Computed values

| compound | space group | method | theoretical band gap [eV] | observed |
|---|---|---|---|---|
| In2TaNbO8 | P2 | HSE06 hybrid DFT | 4.96 | - |
| Ba2CaB6O12 | R-3 | HSE06 hybrid DFT | 6.74 | optical gap = 6.97 eV (single crystal, UV transmission cutoff) |